crystal & space group & system & method & remark & result & measured \\
\hline
niobium gallium carbide MAX phase & P6₃/mmc & - & PBE & - & unit cell dimension a 3.142 angstrom; lattice parameter c 13.61 angstrom & a = 3.13, c = 13.56 Å (powder) \\
4H-metallic silver & - & - & PBEsol & - & density of electronic states g(E) within roughly 0.2 eV on either side of the Fermi level 0.273 states/eV per atom; average electron speed at the Fermi level 13.58 10⁵ m/s & - \\
Li₂IrIn & F4̄3m & neutral indium vacancy (V_In), supercell size: 32 atoms & PBE & - & density of electronic states g(E) within roughly 0.4 eV on either side of the Fermi level 0.325 states/eV per atom & - \\
ErTlSeTe & R3m & - & MACE-MPA-0 (machine-learned potential) & - & ΔEf -1.23 eV per atom & - \\
Sn3S2Se4 & P3m1 & Cl substituting for S (site 2 of 2), 25% Cl & PBE+D3(BJ) & - & unit cell dimension a 3.811 angstrom; lattice parameter c 17.82 angstrom; average bond length at the dopant site (3 nearest neighbors) 2.848 angstrom; ΔV/V (per-atom volumes) 1.424 % & - \\
ScBSO₂ & Cc & - & r²SCAN & doubtful: the cell and its end members may not have kept one structure & ScBO₃–ScBS₃ mixing energy (R3̄c endmembers as reference) 46.71 meV atom⁻¹ & - \\
(1 1 0)-oriented Co₂FeAl surface & Fm3̄m & film thickness 4.0 Å & PBEsol & - & surface energy 2.56 J m-2 & - \\
(0 0 1)-oriented SrCuO₂ surface & Cmcm & film thickness 8.0 Å & LDA & - & conduction band minimum below the vacuum level 3.51 eV & - \\
(112̄0)-oriented InGaPAs surface & R3m & film thickness 8.3 Å & PBEsol & - & conduction band minimum below the vacuum level 3.78 eV & - \\
Ti3HfCN3 & P4/mmm & F substituting for N (next to 6 Ti), 1 in 12 & PET-MAD-S 1.6 (machine-learned potential) & - & substitution energy E_sub -1.10 eV & - \\
InGa2Al2Sb5 & R3m & (11-20) surface, 8.8 Å film & PBEsol & - & mean distance to the closest neighbouring atom 2.668 angstrom; slab thickness between the outermost nuclei 7.706 angstrom; minimum distance between any two atoms 2.630 angstrom & - \\
PbTi3 & P63/mmc & (0001) surface, 7.0 Å film & SevenNet-l3i5 (machine-learned potential) & - & surface energy 0.95 J m-2 & - \\
graphite (carbon) & P6₃/mmc & two-dimensional structure, layer count 3 & rVV10 & doubtful & cleavage energy 0.43 J m-2 & - \\
InGaO3 & R-3 & (0001) surface, 14.1 Å film & PBEsol & - & conduction band minimum below the vacuum level 4.46 eV & - \\
beta-Si3N4 & P63/m & O substituting for N (site 1 of 2), 1 in 24 & PBE & doubtful: it includes the strain energy of another functional's geometry & substitution energy E_sub 1.43 eV & - \\
(1 1 0)-oriented CoNiAl₂ surface & P4/mmm & film thickness 6.1 Å & PBE & - & surface energy 1.78 J m-2 & - \\